With GGA-PBE, we obtain for neutral H in an interstitial position (H_i) in Sr4PtAu3As4 in P63/mmc (24-atom supercell) a density of states N(E) averaged over approximately E_F ± 0.4 eV of 0.217 states/eV per atom.
With r²SCAN, we obtain for a neutral Se vacancy (site 1 of 7) in Hf3TaSe7Te in P3m1 (36-atom cell) a density of states N(E) averaged over approximately E_F ± 0.4 eV of 0.381 states/eV per atom.
Calculations on P substituting for Se (site 3 of 5) in Hf4Se5Te3 in Cm (10% P) with PBE+D3(BJ) yield a density of states N(E) averaged over approximately E_F ± 0.4 eV of 0.214 states/eV per atom.
Calculations on a (0001)-oriented surface of Zr3C2 in R-3c (film thickness 5.4 Å) with r²SCAN yield a density of states N(E) averaged over approximately E_F ± 0.4 eV of 0.946 states/eV per atom.
With PBE+D3(BJ), we obtain for a neutral W-on-Mo antisite in TaWMo2Se8 in P-6m2 (36-atom cell) a density of states N(E) averaged over approximately E_F ± 0.4 eV of 0.204 states/eV per atom.
Calculations on Hf substituting for Ta (HfTa) in tantalum(III) nitride in P-6m2 (25% Hf doping, -2.4% biaxial strain in the (0001) plane) with GGA-PBEsol yield a density of states N(E) averaged over approximately E_F ± 0.4 eV of 0.323 states/eV per atom.
Calculations on MnCoP in Pnma with WC yield a density of states N(E) averaged over approximately E_F ± 0.4 eV of 0.549 states/eV per atom, a spin polarization near the Fermi level of -13.55 % and a largest local spin magnetic moment μ_spin of 2.551 μB.
With GGA-PBE, we obtain for Zr3Ru3VSi2 in P-62m a density of states N(E) averaged over approximately E_F ± 0.4 eV of 0.631 states/eV per atom.
With GGA-PBEsol, we obtain for a neutral C vacancy in Zr2TaC in P63/mmc (32-atom cell) a density of states N(E) averaged over approximately E_F ± 0.4 eV of 0.831 states/eV per atom.
With GGA-PBEsol, we obtain for TiTaRu2Al2 in Pmm2 a density of states N(E) averaged over approximately E_F ± 0.4 eV of 0.527 states/eV per atom.
With LDA, we obtain for a neutral C vacancy defect (VC) (next to 3 Mo and 1 Si) in MoSiC2 in P63mc (32-atom supercell) a density of states N(E) averaged over approximately E_F ± 0.4 eV of 0.469 states/eV per atom.
Calculations on NiAs-type aluminium arsenide with GGA-PBE (remark: doubtful) yield a density of states N(E) averaged over approximately E_F ± 0.4 eV of 0.216 states/eV per atom.
Calculations on neutral interstitial C (C_i) in Si2CGe in P-4m2 (32-atom supercell) with GGA-PBE yield a density of states N(E) averaged over approximately E_F ± 0.4 eV of 0.195 states/eV per atom.
Calculations on Fe substituting for Ta (FeTa) in TaMoS2Se2 in P-6m2 (on 1 of 4 sublattice sites) with GGA-PBEsol yield a density of states N(E) averaged over approximately E_F ± 0.4 eV of 0.253 states/eV per atom.
Calculations on LiAuSn2 in P-3m1 with LDA yield a density of states N(E) averaged over approximately E_F ± 0.4 eV of 0.359 states/eV per atom.
With r²SCAN, we obtain for A15 trichromium silicide a density of states N(E) averaged over approximately E_F ± 0.4 eV of 0.647 states/eV per atom.
Calculations on Ga2PN in P3m1 with GGA-PBEsol yield a density of states N(E) averaged over approximately E_F ± 0.4 eV of 0.079 states/eV per atom.
Calculations on Cd substituting for Cu (CdCu) (site 4 of 4) in PdCu7 in Pmmm (dopant: Cd, 7.14%) with LDA yield a density of states N(E) averaged over approximately E_F ± 0.4 eV of 0.296 states/eV per atom.
Calculations on Ga substituting for Au in NaAu2 in Fd-3m (1 in 16) with GGA-PBE (remark: doubtful: the k-mesh, or the interpolation on it, may be too coarse) yield a density of states N(E) averaged over approximately E_F ± 0.4 eV of 0.278 states/eV per atom.
With r2SCAN+SOC, we obtain for W substituting for Nb (site 1 of 3) in TaNbP2 in Cm (1 in 9) a density of states N(E) averaged over approximately E_F ± 0.4 eV of 0.204 states/eV per atom.
Calculations on V6SnSi in Pm-3 with r²SCAN (remark: doubtful) yield a density of states N(E) averaged over approximately E_F ± 0.4 eV of 1.057 states/eV per atom.
Calculations on Bi substituting for Sn (BiSn) in NbSnTe4 in P2/m (on 1 of 4 sublattice sites) with LDA yield a density of states N(E) averaged over approximately E_F ± 0.4 eV of 0.513 states/eV per atom.
With r²SCAN, we obtain for Ga substituting for Si (GaSi) in TaIrSi in Pnma (dopant: Ga, 25%) a density of states N(E) averaged over approximately E_F ± 0.4 eV of 0.370 states/eV per atom.
With r²SCAN, we obtain for Pd substituting for Rh (PdRh) in RhCo3 in P-6m2 (dopant: Pd, 25%) a density of states N(E) averaged over approximately E_F ± 0.4 eV of 0.813 states/eV per atom, a spin polarization near the Fermi level of -58.44 %, a net spin magnetisation per cell of 23.72 μB and a largest local spin magnetic moment μ_spin of 1.932 μB.
With GGA-PBE, we obtain for Sc2Hf2Cu3Ag in I4mm a density of states N(E) averaged over approximately E_F ± 0.4 eV of 1.004 states/eV per atom.
Calculations on a neutral Pd vacancy (6-fold site) in LaPd5 in P6/mmm (36-atom cell) with GGA-PBE yield a density of states N(E) averaged over approximately E_F ± 0.4 eV of 0.731 states/eV per atom.
With LDA, we obtain for Ir2PtNiSi4 in Pm a density of states N(E) averaged over approximately E_F ± 0.4 eV of 0.237 states/eV per atom.
With GGA-PBEsol, we obtain for a neutral N interstitial in fluorite-type CoSi2 in Fm-3m (48-atom cell) a density of states N(E) averaged over approximately E_F ± 0.4 eV of 0.267 states/eV per atom.
Calculations on antiperovskite Ti3AlC with optB88-vdW yield a density of states N(E) averaged over approximately E_F ± 0.4 eV of 0.717 states/eV per atom.
Calculations on a neutral P antisite on the W site (PW) in tungsten monophosphide in P-6m2 (36-atom supercell) with GGA-PBEsol yield a density of states N(E) averaged over approximately E_F ± 0.4 eV of 0.385 states/eV per atom.
Calculations on Ga substituting for Ge in A15 Mo3Ge in Pm-3n (12.5% Ga) with LDA yield a density of states N(E) averaged over approximately E_F ± 0.4 eV of 0.506 states/eV per atom.
Experiment gives Ni (Fm-3m) an ordered moment of 0.6 μB (for Ni, reduced to saturation at 0 K). Calculations on Ni in Fm-3m with rSCAN yield a density of states N(E) averaged over approximately E_F ± 0.4 eV of 1.188 states/eV per atom, a spin polarization near the Fermi level of -77.74 % and a largest local spin magnetic moment μ_spin of 0.816 μB.